Benchmark for LaRu2As2 (I4/mmm)

Lattice constant c: calculated: r2SCAN 10.96 Å; PBE 10.86 Å; PBEsol 10.51 Å | experiment: 10.59 Å (295 K, powder X-ray diffraction); 10.59 Å (polycrystal)